Computed values

With HSE06@PBE, we obtain for Cd4SeTe3 (Cm) a computed bandgap of 1.14 eV.

With PBEsol, we obtain for ordered Sn$_{1.5}$Ge$_{0.5}$SiN$_{4}$ (Pm) (under biaxial strain of +3% in the (001) plane) a computed bandgap of 1.17 eV.

Calculations on ordered Ge$_{1.5}$Si$_{0.5}$C (P3m1) (under 1 GPa pressure) with TPSS yield a computed bandgap of 0.00 eV.

Calculations on Hf$_{2}$TiMoSi$_{4}$ (Pm) (under biaxial strain of +1% in the (001) plane) with WC yield a computed bandgap of 0.00 eV.

With GW (G0W0 from PBE), we obtain for Cs$_{2}$CaH$_{2}$Cl$_{2}$ (P4/mmm) a computed bandgap of 6.43 eV.

With HSE06, we obtain for CdZn$_{2}$Ga$_{2}$O$_{6}$ (R3m) a computed bandgap of 1.92 eV.

Calculations on a two-dimensional structure of B$_{2}$PN (uniaxial Δa/a$_{0}$ = +1.6% at fixed transverse dimensions, with a the shortest lattice vector) with PBE yield a computed bandgap of 1.94 eV.

Calculations on MgZn3S4 (Pm) (-2.4% uniaxial strain along [010]) with PBEsol yield a computed bandgap of 2.22 eV. In the lab, Zn0.75Mg0.25S (alloy, P63mc) shows a band gap of 3.95 eV (film, 300 K, optical transmission).

With r2SCAN+D3(BJ), we obtain for 2H-SnS$_{2}$ (P-3m1) (under biaxial strain of -2.4% in the (0001) plane, other dimensions fixed) a computed bandgap of 1.80 eV. In experiments on unstrained SnS2 (hexagonal, P-3m1), the band gap is 2.3 eV.

Calculations on SnSi11 (Cm) (-0.75% uniaxial strain along [001]) with PBE0@PBE yield a computed bandgap of 1.57 eV.

With GW (G0W0 from PBE), we obtain for layered lithium cobalt dioxide (uniaxial ε_[0001] = +1.5%, ε<sub>⊥</sub> = 0) a computed bandgap of 1.88 eV.

With LDA, we obtain for NdZnSbO (P4/nmm) (-0.75% biaxial strain in the (001) plane) a computed bandgap of 0.00 eV.

With rev-vdW-DF2, we obtain for Cd$_{3}$SSe$_{2}$ (Immm) a computed bandgap of 0.00 eV.

With PBEsol, we obtain for ordered Ta$_{0.5}$Nb$_{0.5}$N (P-6) (uniaxial strain ε = -4.5% along [0001]) a computed bandgap of 0.00 eV.

Calculations on Pb4Sn2Ta2O13 (Imm2) with HSE06@PBE yield a computed bandgap of 2.48 eV.

With PBE, we obtain for fcc Pd (under biaxial strain of -2% in the (110) plane) a computed bandgap of 0.00 eV. Experiment gives unstrained Pd (Fm-3m) a band gap of 0 eV (a metal, no gap).

With LDA+U, we obtain for Ni$_{2}$AlO$_{4}$ (Fd-3m) a computed bandgap of 0.00 eV.

With B3LYP, we obtain for InGaAlAs3 (P3m1) (-4.5% biaxial strain in the (0001) plane, other dimensions held) a computed bandgap of 1.26 eV.

With PBE0, we obtain for NaCdP (P6$_{3}$mc) a computed bandgap of 1.62 eV.

With SCAN, we obtain for ordered InTe$_{0.5}$S$_{0.5}$ (Fmmm) a computed bandgap of 0.22 eV.

With PBEsol, we obtain for Sc$_{2}$ZrAs$_{2}$Se$_{2}$ (Pmmm) (under biaxial strain of +4.5% in the (010) plane) a computed bandgap of 0.00 eV.

With HSE06@PBE, we obtain for scheelite-type NaO4I (I41/a) (at 12 GPa) a computed bandgap of 3.77 eV.

Calculations on PtIrSi$_{2}$ (P2$_{1}$/m) with PBE yield a computed bandgap of 0.00 eV.

With GLLB-SC, we obtain for SnC (P6$_{3}$mc) a computed bandgap of 1.36 eV.